First-principles data

crystal, symmetry, system, expt., method, result
SrNiF6(11-20), "R-3m, #166", 3.6 Å thick, -, PBEsol+U, surface energy 0.30 J/m²
tetradymite (Bi2Te2S), R-3m, -, "band gap = 0.22 eV (polycrystal, from the Seebeck coefficient against temperature)", HISS, calculated widest gap near the Fermi level 0.785 eV; calculated gap between filled and empty levels 0.785 eV